First-principles data

| compound | symmetry | case | theory | remark | result | experiment |
|---|---|---|---|---|---|---|
| TaAl | P4/mmm | - | DFT-PBEsol | - | ρλ perpendicular to the c-axis 15.84 10⁻¹⁶ Ω m²; ρ$_{0λ}$ along c 8.919 10⁻¹⁶ Ω m² | - |
| ordered Cd$_{0.5}$Zn$_{0.5}$Te | P3m1 | - | r²SCANh | - | calculated smallest direct gap 1.851 eV | - |
| zinc blende copper monochloride | F$\bar{4}$3m | - | DFT-PBEsol | - | a-axis length 5.296 Å; mass density 4.427 g/cm^3; mean nearest-neighbour distance 2.293 Å; average distance between Cl and its 4 nearest neighbours 2.293 Å | a = 5.416 Å (sphalerite, 298 K), density = 4.14 g/cm³ (nantokite, measured specific gravity) |
| KYS$_2$ | R$\bar{3}$m | - | HSE06@PBE | - | calculated band gap 3.4 eV | KYS2 (R-3m): band gap = 4.01 eV (doped, band edge in photoluminescence excitation) |
| ordered Sc$_{0.5}$Al$_{0.5}$N | P3m1 | -1.2% biaxial strain parallel to (0001) | PET-OMAD-S (machine-learned potential) | - | E$_{strain}$ 2.587 meV atom⁻¹; average in-plane normal stress (+ tensile, − compressive) -2.757 GPa | - |
| TiSe2 | I41/amd | - | TPSS | - | calculated band gap 0.0 eV | TiSe2 (1T, normal (undistorted) phase, P-3m1): band gap = 0.08 eV (single crystal, ARPES) |
| rock salt hafnium(IV) carbide | - | - | optB88-vdW | - | DOS within ~0.2 eV of E$_F$ 0.131 states/eV per atom | - |
| FeSi-type TcSi | - | - | DFT-PBEsol | - | DOS within ~0.2 eV of E$_F$ 0.715 states/eV per atom; isotropic shear modulus μ (Hill approximation) 114.0 GPa; E$_{Hill}$ 296.4 GPa; second-order elastic constant C$_{11}$ 355.2 GPa; second-order elastic constant C$_{12}$ 194.1 GPa; second-order elastic constant C$_{44}$ 143.7 GPa | - |
| fluorite-type AuIn$_2$ | - | biaxially strained by -3% in the (001) plane, cell otherwise fixed | DFT-r2SCAN | - | intrinsic resistivity at 300 K 6 μΩ·cm | unstrained AuIn2 (Fm-3m): resistivity = 8 μΩ cm (295 K, quoted from Jan et al.) |
| PbF$_2$ (plumbous fluoride) | Fm$\bar{3}$m | - | optB88-vdW | - | cell volume per atom 18 Å3/atom | volume = 17.38 Å³/atom (diffraction) |
| AgPt | P4/mmm | - | DFT-PBEsol | doubtful | DOS within ~0.4 eV of E$_F$ 0.664 states/eV per atom; isotropic shear modulus μ (Hill approximation) 50.74 GPa; Voigt-Reuss-Hill Poisson ratio ν$_{VRH}$ 0.378; polycrystalline longitudinal elastic wave velocity v$_l$ 4.018 km s⁻¹; transverse elastic wave velocity in the polycrystal 1.780 km s⁻¹; Debye temperature (elastic) 238.8 K | - |
| TaVW$_2$ | P4/mmm | - | DFT-PBEsol | - | ρ × λ (directional average) 6.074 10⁻¹⁶ Ω m²; ρλ perpendicular to the c-axis 6.175 10⁻¹⁶ Ω m²; ρ$_{0λ}$ along c 5.882 10⁻¹⁶ Ω m²; Voigt-Reuss-Hill Poisson ratio ν$_{VRH}$ 0.356; polycrystalline longitudinal elastic wave velocity v$_l$ 4.798 km s⁻¹; transverse elastic wave velocity in the polycrystal 2.269 km s⁻¹ | - |
| rhombohedral lanthanum gallium oxide | R$\bar{3}$c | - | HSE06@PBE | - | calculated smallest direct gap 5.362 eV | LaGaO3 (orthorhombic perovskite, Pnma): band gap = 4.4 eV |
| CsAu (caesium auride) | Pm$\bar{3}$m | - | DFT-r2SCAN | - | bulk elastic modulus 14 GPa | - |
| defect chalcopyrite zinc selenogallate | I$\bar{4}$ | - | DFT (LDA) | - | formation energy per atom -0.6 eV atom⁻¹ | - |
| Ti$_2$HfC$_3$ | I4/mmm | - | DFT-PBEsol | - | DOS within ~0.2 eV of E$_F$ 0.141 states/eV per atom; isotropic shear modulus μ (Hill approximation) 184.1 GPa; E$_{Hill}$ 445.6 GPa; second-order elastic constant C$_{11}$ 498.4 GPa; second-order elastic constant C$_{12}$ 154.7 GPa; second-order elastic constant C$_{13}$ 112.9 GPa | - |